First-principles data

PBE predicts that a (010) slab of nickel diantimonide (space group Pnnm, #58) (15.9-Å-thick slab) has an electronic density of states near the Fermi level (within about 0.2 eV) of 0.506 states/eV per atom. When IrSi (Pnma) is measured, the work function is 5.08 eV (photoemission in UHV). PBE predicts that a (100) slab of MnP-type iridium monosilicide (8.4-Å-thick slab) has a work function Φ of 4.99 eV. PBE gives the (100) surface of TiSnO4 (space group I-4m2) (3.8 Å film) a conduction band minimum below the vacuum level of 4.66 eV. rVV10 predicts that a neutral Se vacancy (next to 3 Hf) in HfWS2Se2 (space group P3m1) (24-atom cell) has an electronic density of states near the Fermi level (within about 0.4 eV) of 0.237 states/eV per atom. PBE predicts that a neutral missing Ti atom (VTi) in a sheet of ZrTiPTe$_2$ (supercell size: 35 atoms, reference: pure elements) (remark: doubtful: it includes the strain energy of another functional's geometry) has a ΔE$_f$ of 3.79 eV. Experiment gives bulk InN (wurtzite, P63mc) a band gap of 0.7 eV (298 K, approximate). HSE06 gives a (11-20) slab of wurtzite indium mononitride (10.6-Å-thick slab) a computed direct band gap of 1.206 eV. PBE gives Be-site B (BBe) in Be$_4$TeO$_7$ (space group F-43m, #216) (site fraction 1/16) a lattice parameter along the a axis of 7.675 Å, a mean dopant–neighbour distance over the 4 closest atoms of 1.509 Å and a change in cell volume per atom of 0.627 %. PBEsol predicts that a two-dimensional (2D) nanosheet of ordered GaSe$_{0.5}$S$_{0.5}$ has a computed E$_{gap}$ of 2.00 eV. PBEsol predicts that a (110) slab of intermetallic TiCu$_2$Al (space group P4mm, #99) (4.1-Å-thick slab) has an electronic density of states near the Fermi level (within about 0.2 eV) of 0.839 states/eV per atom. PBE+D3(BJ) predicts that a neutral missing Mo atom (VMo) (next to 6 Se) in MoSSe (space group P-6m2, #187) (supercell size: 24 atoms, reference: pure elements) has a ΔE$_f$ of 5.11 eV. LDA gives a two-dimensional (2D) nanosheet of GaTeCl (space group Pnnm, #58) (2-layer stack) a directionally averaged hole effective mass (harmonic mean) of 0.281 mₑ. PET-MAD-S 1.6+D3(BJ) (machine-learned potential) predicts that Al$_2$Ga$_4$InYN$_8$ (space group Pm, #6) has a volume per atom of 12.3 Å³ per atom. SevenNet-0 (machine-learned potential) gives ordered SnSe$_{0.5}$Te$_{0.5}$ (space group R-3m, #166) a heat of formation of -0.38 eV per atom. PBEsol predicts that neutral Ni on the Al site (NiAl) (site 2 of 2) in intermetallic PtNiAl$_2$ (space group I4/mmm, #139) (32 atoms per supercell) has an electronic density of states near the Fermi level (within about 0.4 eV) of 0.469 states/eV per atom. PBEsol gives a (010) slab of ordered Hf$_{0.2}$Zr$_{0.8}$N (space group Immm, #71) (9.1-Å-thick slab) a work function Φ of 2.19 eV. r2SCAN+rVV10 predicts that a two-dimensional (2D) nanosheet of GeBi$_2$Te$_4$ (space group R-3m, #166) (2-layer stack) has a conduction band minimum below the vacuum level of 4.17 eV. PBE gives a (010) slab of ordered Hf$_{0.5}$Ti$_{0.5}$Si (space group P2$_1$/m, #11) (7.4-Å-thick slab) a surface energy σ of 1.85 J/m². In experiments on GaAlO3 (alloy, R-3c), the band gap is 6.45 eV (film, XPS energy-loss onset). PBEsol gives a (11-20) slab of gallium aluminum oxide (GaAlO$_3$) (space group R-3, #148) (4.9-Å-thick slab) a computed E$_{gap}$ of 1.91 eV. WC predicts that a neutral missing Co atom (VCo) in fluorite-type cobalt disilicide (space group Fm-3m, #225) (cobalt-rich, 24 atoms/cell) (remark: doubtful: it includes the strain energy of another functional's geometry) has a ΔE$_f$ of 2.70 eV. PBE+D3(BJ) predicts that Te-site Bi (BiTe) in MoNbSe$_2$Te$_2$ (space group P-6m2, #187) (site fraction 1/8) has an electronic density of states near the Fermi level (within about 0.4 eV) of 0.417 states/eV per atom. In the lab, the (10-10) surface of ZnO (P63mc) shows an electron affinity of 4.6 eV (single crystal, (10-10) face, sputtered and annealed, extrapolated to time zero after annealing, ARUPS). HSE06 gives a (10-10) slab of B4 zinc monoxide (11.4-Å-thick slab) a conduction band minimum below the vacuum level of 4.50 eV. PBE predicts that a neutral missing Si atom (VSi) (site 1 of 4) in ordered PtGe$_{0.375}$Si$_{0.625}$ (space group Pm, #6) (supercell size: 32 atoms, reference: pure elements) has a ΔE$_f$ of 1.08 eV. PBEsol gives Mg-site Ag (AgMg) (next to 2 P and 2 Se) in Mg$_4$P$_2$Se (space group P4/mmm, #123) (site fraction 1/16) an electronic density of states near the Fermi level (within about 0.4 eV) of 0.405 states/eV per atom. PBEsol predicts that Cs3KPd2Cl8 (space group Fmmm) has an energy relative to the composition-weighted average of Cs$_2$PdCl$_4$ and K$_2$PdCl$_4$ in their P4/mmm forms of 5.024 meV/atom. Measurements on NiAl (Pm-3m) find a volume of 11.96 Å³/atom (diffraction). PBEsol gives CsCl-type nickel monoaluminide a volume per atom of 11.7 Å³ per atom. r2SCAN gives a (110) slab of yttrium scandium nitride (Y$_2$Sc$_3$N$_5$) (space group I4/mmm, #139) (9.3-Å-thick slab) (remark: doubtful: it includes the strain energy of another functional's geometry) a surface energy σ of 1.05 J/m². PBE+D3(BJ) predicts that a sheet of CdCl2 (space group R-3m) (4 layers) (remark: doubtful) has a directionally averaged hole effective mass (harmonic mean) of 4.756 mₑ. HSE06@PBE predicts that a neutral Cd-on-Se antisite (next to 1 Cd and 3 Zn) in Cd3ZnSe2Te2 (space group P3m1) (32-atom cell) has a computed largest energy gap near the Fermi level of 0.313 eV and a computed energy gap between occupied and unoccupied states of 0.029 eV. PW91 gives a neutral Se interstitial in Cu2CdSiSe4 (space group I-4) (32-atom cell, from the pure elements) (remark: doubtful: it includes the strain energy of another functional's geometry) a ΔE$_f$ of 2.37 eV. In the lab, Mg0.5Zn0.5O (alloy) shows a band gap of 4.5 eV (film, metastable solid solution). PBEsol+D3 gives Zn-site Ga (GaZn) (site 2 of 3) in ordered Mg$_{0.5}$Zn$_{0.5}$O (space group Cm, #8) (site fraction 1/9) a computed largest energy gap near the Fermi level of 1.758 eV and a computed energy gap between occupied and unoccupied states of 0.000 eV. Measurements on MgO (Fm-3m) find a formation enthalpy of -601.7 kJ/mol, or -3.1181 eV/atom (298.15 K, coarse-grained). SevenNet-0+D3(BJ) (machine-learned potential) predicts that wurtzite magnesium monoxide (space group P6$_3$mc, #186) has a heat of formation of -2.73 eV per atom. PET-OMat-S (machine-learned potential) gives Al3AsSb2 (space group Imm2) a volume per atom of 27.8 Å³ per atom.